DFT results

monoclinic LiAg3Si2O6 (space group Pc) was studied in Boltzmann equation in r2SCAN+rVV10, where its mean relative phonon linewidth at 300 K (dispersion-corrected r2SCAN) equals 9.8 %. Within r²SCAN, Ni2FeO4 (space group Fd-3m) is found to have a largest atom-resolved magnetic moment of 3.55 μB, a saturation magnetic polarisation Js of 0.34 T and an abs((N_↑ − N_↓)/(N_↑ + N_↓)) at EF of 100 %. monoclinic Si14CP12H4 (space group Cm) was studied in r²SCAN, where its static k value equals 7.5. Within HSE, tetragonal Na2Ag4PbBr4Cl4 (space group I4/mmm) is found to have a calculated band gap Eg of 2.50 eV. Within r2SCAN+rVV10, tetragonal Th2SnN2 (space group I4/mmm) is found to have an ωp (maximum over directions) of 4.93 eV and a difference between the maximum and minimum plasma frequencies of 3.24 eV. Within r²SCAN, Ca9N (space group P-3m1) (no spin) is found to have a formation energy per atom of -0.23 eV atom⁻¹. VO(AsO4) (space group P4/n) was studied in r2SCAN+rVV10, where its average volume per atom equals 11.4 Å³/atom. In the lab, VO(AsO4) (P21/c) shows a volume of 11.92 Å³/atom (298 K, diffraction). Within r²SCAN, rhombohedral Na2LiMgB6C6 (space group R3) is found to have a Fermi-surface variation of the superconducting energy gap Δ calculated with r2SCAN of 123 %, a r2SCAN superconducting coherence length in the clean limit of 9 nm, a defect-free London length λL with the r2SCAN functional of 86 nm, a λ⟨ω²⟩ (r2SCAN) of 5363 meV² and a logarithmic moment ω_log of the Eliashberg spectral function at the r2SCAN level of 62.1 meV. hexagonal YVGe3 (space group P63/mmc) was studied in r²SCAN, where its incompressibility equals 97 GPa. tetragonal La2YSi6N11 (space group P4bm) was studied in r²SCAN, where its average volume per atom equals 12.3 Å³/atom. trigonal MgZn4O5 (space group P3m1) was studied in r²SCAN, where its theoretical density equals 5.14 g/cm^3, its energy relative to competing phases equals 22 meV atom⁻¹ and its energy of cohesion equals 4.06 eV atom⁻¹. Within r2SCAN+rVV10, for the best-conducting or the mean polarisation, trigonal Ba2Y3Te4F2 (space group P-3m1) is found to have a first plasmon energy Ep (best-conducting or mean polarisation) of 1.81 eV. Within HSE, BaCaYInTe4 (space group P2/m) is found to have a calculated band gap Eg of 1.31 eV. monoclinic ScTiO3 (space group Cc) was studied in HSE, where its formation energy per atom equals -3.38 eV atom⁻¹. Li3HfZr2TiNi4In3Pb (space group Cm) (temperature: 300) was studied in Boltzmann equation in PET-OMat, on a structure that the potential relaxed and DFT didn't, where its direction-averaged lattice thermal conductivity at 300 K from the phonon BTE with a machine-learning interatomic potential equals 3.87 W m-1 K-1, its maximum directional lattice thermal conductivity κ_lat at T = 300 K (BTE with MLIP force constants) equals 4.03 W m-1 K-1, its Boltzmann-transport lattice thermal conductivity κl along the poorest-conducting direction at 300 K from a machine-learned force field equals 3.75 W m-1 K-1, its anisotropy factor κ_lat(max)/κ_lat(min) at T = 300 K from the BTE with MLIP force constants equals 1.07, its directionally averaged lattice thermal conductivity κL of the isotopically pure crystal at 300 K from the phonon BTE with an ML potential equals 3.95 W m-1 K-1 and its average phonon linewidth-to-frequency ratio at 300 K from the Boltzmann transport equation with a machine-learned interatomic potential equals 0.78 %. a (10-11)-oriented rhombohedral AgScSe2 surface (space group R-3m) was studied in r²SCAN, where its surface formation energy equals 0.40 J m-2. Within B3LYP, Li2MgAlBTe5 (space group C2221) is found to have a static k value of 8.0. monoclinic Cs2LiAsO3 (space group P21/m) was studied in r²SCAN, where its average volume per atom equals 22.1 Å³/atom. triclinic Ga2Al3SeI9 (space group P1) was studied in r²SCAN, where its formation energy per atom equals -0.69 eV atom⁻¹. Ca3Hg3Sb4 (space group P21/m) was studied in r²SCAN, where its average volume per atom equals 29.6 Å³/atom. orthorhombic TlAu2InTe4 (space group I222) was studied in r²SCAN, where its average volume per atom equals 33.6 Å³/atom. Within r2SCAN+rVV10, monoclinic Cs7LiPb8 (space group C2/c) is found to have an incompressibility of 12 GPa. Within r²SCAN, trigonal YAg3In2 (space group P-3m1) is found to have an incompressibility of 78 GPa. Within r²SCAN, Pd3Cu2 (space group I4/mmm) is found to have a formation energy per atom of -0.09 eV atom⁻¹. rhombohedral YAuO2 (space group R-3m) was studied in HSE, where its calculated direct gap Eg^dir equals 3.61 eV. Within r2SCAN+U+rVV10, TiCl2 (space group Cmcm) is found to have an average volume per atom of 21.7 Å³/atom. tetragonal Co2Ti10CN4I3 (space group P-4m2) (wavelength: 555, thickness: 200) was studied in r2SCAN, for the best-conducting or the mean polarisation (remark: above a zero of ε1 at 1.70 eV that is too damped to count), where its first plasmon energy Ep (best-conducting or mean polarisation) equals 14.69 eV. Within HSE, CH2BN (space group Pmm2) is found to have a calculated band gap Eg of 5.95 eV. ZnGeN2 (space group I-42d) (temperature: 300, grain: 20) was studied in r²SCAN, where its κph ∥ c (300 K, BTE, r2SCAN) equals 69.26 W m-1 K-1. Within r²SCAN, orthorhombic BeTiGeO5 (space group Pnma) is found to have a static k value of 22.1. Within Boltzmann transport at a constant relaxation time (r2SCAN's bands fitted to HSE06's, without spin-orbit coupling), tetragonal LiCuTe (space group I-4c2) (temperature: 600, bands: hse06, doping: 21) is found to have a thermopower at 600 K for electron doping of 10²¹ cm⁻³ within the constant scattering time approximation of -85 uV/K, a m*_cond (n-type, n = 10²¹ cm⁻³, T = 600 K) of 0.63 m_0, a complexity factor Nv*K* for n-type doping of 10²¹ carriers/cm³ at 600 K of 3.7, a maximum n-type power factor at 600 K (τ = 10 fs) of 28.8 μW/(cm K²), a doping-optimised n-type power factor along the most favourable axis at 600 K for a 10 fs scattering time of 28.9 μW/(cm K²) and an n-type power factor anisotropy at 600 K (best-axis peak over worst-axis value at the same doping) of 1.0. cubic TaCoZn2 (space group Fm-3m) was studied in r²SCAN, where its theoretical density equals 11.14 g/cm^3, its energy relative to competing phases equals 366 meV atom⁻¹, its energy of cohesion equals 3.68 eV atom⁻¹ and its N(EF) equals 0.34 per eV per atom.